Computed values

According to r2SCAN+rVV10, trigonal K₂Al₄GeSiAs₂ (#156) (temperature: 300) has a κL along the highest-κ direction at 300 K (r2SCAN, BTE) of 8.04 W/m·K, an average lattice thermal conductivity κL at 300 K without isotope scattering (Boltzmann transport equation, r2SCAN) of 6.08 W/m·K, a Γ_4ph/Γ_total of heat-carrying phonons at 300 K (r2SCAN, BTE) of 11.2 %, a Λ at κ_cum/κL = 0.5 (r2SCAN phonon BTE, 300 K) of 24.7 nm, an a-axis lattice thermal conductivity at 300 K (r2SCAN, phonon BTE) of 8.04 W/m·K and a lattice thermal conductivity along the b axis at 300 K (BTE, r2SCAN) of 8.04 W/m·K.

At the the Boltzmann equation for a metal (r2SCAN, scaled by Ziman's formula, with PBEsol's spin-orbit correction) level, In2SbTe (R-3m) (spin-orbit: if heavy) shows a r2SCAN Ziman electron-phonon resistivity at 77 K, SOC-corrected where applicable of 2.99 micro-ohm cm.

According to DFT (r2SCAN), cubic ZrMnFe₄ (#216) has a shear modulus of 60 GPa and an E of 156 GPa.

According to r2SCAN+rVV10, for the best-conducting or the mean polarisation, Ba6SrBi3F8 (P4mm) has a photon energy at which the interband ε2 reaches 1 for the best-conducting or the mean polarization of 3.54 eV and a lowest plasmon energy (best-conducting or mean polarization) of 2.15 eV.

At the r2SCAN's bands fitted to HSE06's (with spin-orbit coupling) level, monoclinic ZnGaAlGeN₄ (#7) shows a bandgap of the input band structure (HSE06 with spin-orbit coupling, negative if the bands overlap) of 3.87 eV.

According to DFT (r2SCAN), the orthorhombic TaMo (131) surface (#65) has a surface energy per unit area of 2.90 J/m².

In experiments on GaAl3O6 (alloy, R-3c), the band gap is 7.88 eV (film, XPS energy-loss onset). According to hybrid DFT (HSE06), orthorhombic GaAl₃O₆ (#33) has a theoretical direct gap Eg^dir of 5.93 eV, a theoretical SOC-corrected band gap of 5.93 eV, a calculated density of 4.46 g/cm^3 and a decomposition energy ΔEd (compound minus competing phases) of 20 meV atom⁻¹.

According to r2SCAN+rVV10, D024 ZrPd₃ has an incompressibility of 195 GPa.

According to HSE06+D3, monoclinic (NF₃)(CF₄) (#8) has a heat of formation of -1.34 eV/atom.

At the r2SCAN with independent particles and HSE06's gap, at long wavelengths level, orthorhombic Pb₂ZnO₃ (#36) shows a long-wavelength birefringence in the independent-particle approximation of 0.049 and an independent-particle refractive index in the long-wavelength limit of 2.12.

At the r2SCAN+rVV10 level, the tetragonal Li₄CuZnGe₂ (201) surface (#115) shows a surface energy per unit area of 1.05 J/m².

At the DFT-PBEsol level, cubic Sc₃ZrC₃O (#221) shows a logarithmic average phonon frequency ω_log of 47.2 meV, a λL (clean limit) of 54 nm, a coherence length ξ of the defect-free superconductor of 306 nm, a relative width of the superconducting gap distribution on the Fermi surface of 52 % and an electron–phonon coupling constant times mean square phonon energy of 1173 meV².

In experiments on MnS (cubic, Fm-3m), the density is 3.99 g/cm³ (theoretical density). According to r2SCAN+U, hexagonal MnS (#194) has a calculated density of 4.07 g/cm^3 and a decomposition energy ΔEd (compound minus competing phases) of 34 meV atom⁻¹.

In experiments on Y2O3 (Ia-3), the formation enthalpy is -1905.3 kJ/mol (298 K). At the hybrid DFT (HSE06) level, rhombohedral Y₂O₃ (#148) shows a heat of formation of -3.69 eV/atom.

At the DFT (r2SCAN) level, the cubic NiAlGe (110) surface (#216) (no spin) shows a WF of 4.73 eV.

At the DFT (r2SCAN) level, the cubic Si₂₇As₄ (411) surface (#217) (remark: may be polar) shows a surface energy per unit area of 1.43 J/m².